DFT results

With optB88-vdW, we obtain for FeZr$_2$Ga$_2$ (#127) an average DOS within approximately ±0.2 eV of the Fermi level of 0.713 states/eV per atom, a spin polarization P close to the Fermi level of -12.32 % and a max. atomic spin moment m$_s$ of 1.804 μB.
Calculations on Hf$_2$CS MAX phase (-1% biaxial strain in the (0001) plane) with r2SCAN yield a unit-cell edge length a of 3.340 Å, a cell length c of 12.07 Å, a calculated density of 11.42 g/cm³, a mean nearest-neighbor separation of 2.367 Å, a shortest C–neighbor distance in the first coordination shell of 2.274 Å and a distance from carbon to the furthest atom in its first coordination sphere of 2.274 Å. In the lab, unstrained Hf2CS (MAX phase, P63/mmc) shows a = 3.36, c = 11.99 Å.
Calculations on CsCuF$_6$ (#148) (on the lattice of CsAuF6) with PBEsol yield a harmonic average of the effective mass of holes over crystal directions of 7.359 m₀.
Calculations on Sr4ZnCdSn4O2S12 (P-4) (on the lattice of Sr4ZnCdGe4O2S12) with HSE06 yield an effective mass of electrons of 0.27 m₀.
Calculations on Lu2Mo2C3 (C2/m) (-1.5% biaxial strain in the (001) plane) with r2SCAN yield an average DOS within approximately ±0.2 eV of the Fermi level of 0.288 states/eV per atom, an elastic strain energy of 7.875 meV atom⁻¹ and a direction-averaged in-plane stress σ$_{ip}$ (positive for tension) of -5.754 GPa.
With r2SCAN, we obtain for Rh$_2$Cu$_7$ (#69) a cell volume per atom of 12.0 Å³/atom.
Calculations on Ti8SiC3 (R-3m) with OFR2 (remark: doubtful: it includes the strain energy of another functional's geometry) yield a formation energy per atom of -0.51 eV/atom.
With LDA, we obtain for PbSnS2 (Amm2) (+2% biaxial strain in the (001) plane) (remark: doubtful: the k-points may have missed a band edge, or a crossing of bands) a computed band-gap energy of 0.83 eV. Experimentally, unstrained PbSnS2 (Pnma) has an optical gap of 1.05 eV.
Calculations on Pt$_5$Ni$_2$Si$_2$Ge$_2$ (#156) with PET-OMat-S (machine-learned potential) yield a formation energy per atom of -0.41 eV/atom.
Calculations on Zr$_4$PbSiN$_2$ (#10) (on the lattice of Ti4PbSiN2) with rev-vdW-DF2 yield an average DOS within approximately ±0.2 eV of the Fermi level of 0.355 states/eV per atom.
With LDA, we obtain for Fe2PtNiN (P4/mmm) (at 10 GPa) a magnetic moment per atom of 1.16 μB/atom.
Calculations on Sc$_4$InGaC$_2$ (#166) with PET-MAD-S 1.6 (machine-learned potential) yield a frequency of the lowest Γ-point optical mode (negative values denote imaginary frequencies) of 51.50 cm^-1.
With HSE06, we obtain for SnS (#221) an average DOS within approximately ±0.2 eV of the Fermi level of 0.402 states/eV per atom and an average v$_F$ of 6.313 10⁵ m/s.
With r2SCAN, we obtain for ordered YP$_{0.8}$Sb$_{0.2}$ (#166) (-1.5% biaxial strain in the (10-10) plane) a cell volume per atom of 23.7 Å³/atom.
With HSE06@PBE, we obtain for ordered MgS$_{0.5}$Se$_{0.5}$ (#59) a computed band-gap energy of 2.89 eV.
With r2SCAN, we obtain for Co$_3$PtNi$_2$ (#141) (+2.4% biaxial strain in the (001) plane, other dimensions held) a magnetic moment per atom of 1.27 μB/atom.
With PET-OMat-S (machine-learned potential), we obtain for LaInWO6 (P312) a Hill-averaged shear modulus G$_H$ of 44.58 GPa, a Young's modulus (Voigt–Reuss–Hill average) of 119.2 GPa, a c$_{11}$ of 218.0 GPa, a c$_{12}$ of 122.5 GPa, a c$_{13}$ of 84.68 GPa and a c$_{33}$ of 133.4 GPa.
Calculations on BaAu2VSe4 (I222) (spins ferromagnetic) with PBEsol yield a formation energy per atom of -0.69 eV/atom.
Calculations on Lu3PtAu2 (P4/mmm) with MACE-MPA-0 (machine-learned potential) yield a Hill-averaged shear modulus G$_H$ of 41.96 GPa, a Young's modulus (Voigt–Reuss–Hill average) of 110.2 GPa, a c$_{11}$ of 162.3 GPa, a c$_{12}$ of 68.94 GPa, a c$_{13}$ of 71.42 GPa and a c$_{33}$ of 140.0 GPa.
Calculations on CaBiF$_6$ (#12) with MS-PBEl yield an average DOS within approximately ±0.2 eV of the Fermi level of 0.572 states/eV per atom.
With HSE06+D3, we obtain for F (Fmmm) (at 4 GPa) an effective mass of electrons of 1.22 m₀.
Calculations on Cs2BaF4 (I4/mmm) with vdW-DF yield a formation energy per atom of -3.51 eV/atom.
With EAM (force field), we obtain for Pd$_5$Cu$_4$ (#139) a cell volume per atom of 13.6 Å³/atom.
Calculations on C$_2$H$_6$Zn (#14) with rVV10 yield a cell volume per atom of 9.6 Å³/atom. In the lab, C2H6Zn (P21/c) shows a volume of 10.61 Å³/atom (150 K, diffraction).
With PBEsol, we obtain for Pt$_2$Ag (#65) (remark: doubtful: it relaxed to a cell whose proportions differ from the given one's by over 8%) a computed band-gap energy of 0.00 eV.
Calculations on HfFeAl$_5$ (#123) with LDA (remark: doubtful: the average over energy may be far from the value at the Fermi level itself, and can even change the other way) yield an average DOS within approximately ±0.2 eV of the Fermi level of 0.385 states/eV per atom.
Calculations on MnTiVSe4 (Cm) (spins parallel) with PBEsol yield an average DOS within approximately ±0.4 eV of the Fermi level of 0.731 states/eV per atom, a spin polarization P close to the Fermi level of 0.39 % and a max. atomic spin moment m$_s$ of 3.467 μB.
With OFR2, we obtain for Au$_3$Sn (#225) an average DOS within approximately ±0.2 eV of the Fermi level of 0.197 states/eV per atom and an average v$_F$ of 11.68 10⁵ m/s.
With PBEsol, we obtain for La$_2$Pd$_2$Tl (#127) a formation energy per atom of -0.77 eV/atom.
Calculations on Li3NbSeTe3 (R3m) with HSE06 yield a cell volume per atom of 35.0 Å³/atom.
With r2SCAN, we obtain for PdPt$_2$PTe (#11) a cell volume per atom of 18.4 Å³/atom.
Calculations on TlGeBiI$_6$ (#149) with PET-OMat-S+D3(BJ) (machine-learned potential) yield a formation energy per atom of -0.73 eV/atom.